Computed values

## Tl2S (space group R3)
rVV10 results
theoretical Eg^dir: 0.99 eV
observed: band gap 1.12 eV (anti-CdI2-type superstructure, optical absorption)

## dithallium tritelluride (space group Cc, #9)
HSE06+D3 results
theoretical Eg^dir: 1.05 eV
observed: Tl2Te3 (C2/c): band gap 0.7 eV (single crystal, conductivity and Hall effect)

## rock-salt silver chloride (space group Fm-3m, #225)
LDA results
theoretical Eg^dir: 3.13 eV
observed: smallest direct gap 5.15 eV (single crystal, direct transition at zone centre)

## vacancy-ordered double perovskite Cs2TeBr6 (space group Fm-3m), on the r2SCAN+rVV10 structure
r2SCANh results
theoretical Eg^dir: 2.86 eV

## willemite-type zinc germanate, at the r2SCAN geometry
HSE06 results
theoretical Eg^dir: 4.07 eV
observed: band gap 4.68 eV

## brucite Mg(OH)2 (space group P-3m1)
PBE0 results
theoretical Eg^dir: 6.92 eV

## niobium pentafluoride (space group C2/m, #12)
r2SCAN-L results
theoretical Eg^dir: 5.04 eV

## B6P (space group R-3m)
PBE0 results
theoretical Eg^dir: 4.20 eV

## CdTm2S4 thiospinel, at the r2SCAN geometry
G0W0 from HSE06 results
remark: 4f levels left out
theoretical Eg^dir: 2.99 eV
observed: optical gap 2.4 eV (spinel, approximate, optical absorption)

## BaSnS2 (space group P21/c)
HSE06+D3 results
theoretical Eg^dir: 2.50 eV
observed: band gap 2.4 eV (monoclinic)

## ScSI (space group Pmmn, #59)
HSE06 results
theoretical Eg^dir: 2.91 eV

## mercury indium sulfide thiospinel, at the r2SCAN geometry
CAM-B3LYP results
theoretical Eg^dir: 4.17 eV
observed: smallest direct gap 1.75 eV (optical reflection)

## villiaumite (sodium fluoride)
r2SCANh results
theoretical Eg^dir: 8.38 eV
observed: band gap 11.5 eV (approximate)

## perovskite potassium cobalt fluoride
r2SCAN+rVV10 results
theoretical Eg^dir: 1.81 eV

## sodium peroxide (space group P-62m, #189)
rev-vdW-DF2 results
theoretical Eg^dir: 2.26 eV

## thallium bismuth telluride (space group R-3m, #166)
vdW-DF-cx results
theoretical Eg^dir: 0.29 eV

## α-magnesium hydride (space group P42/mnm, #136)
OFR2 results
theoretical Eg^dir: 4.91 eV

## karrooite (magnesium dititanate) (space group Cmcm, #63)
RPBE results
theoretical Eg^dir: 2.85 eV
observed: band gap 3.4 eV (pseudobrookite)

## orthorhombic LaInO3 (space group Pnma), on the r2SCAN structure
r2SCANh results
theoretical Eg^dir: 4.27 eV

## NbCsB2O6 (space group Pmn21, #31)
PBE0 results
theoretical Eg^dir: 6.09 eV

## In2Na2GeSe6 (space group Cc, #9)
B3LYP results
theoretical Eg^dir: 2.62 eV
observed: band gap 2.47 eV (powder, UV-vis-NIR diffuse reflectance)

## 3R-cuprous aluminate
B3LYP results
theoretical Eg^dir: 4.50 eV

## zirconium tetrachloride (space group P2/c, #13)
LAK results
theoretical Eg^dir: 4.07 eV

## andradite garnet Fe2Ca3Si3O12
r2SCANh results
theoretical Eg^dir: 3.42 eV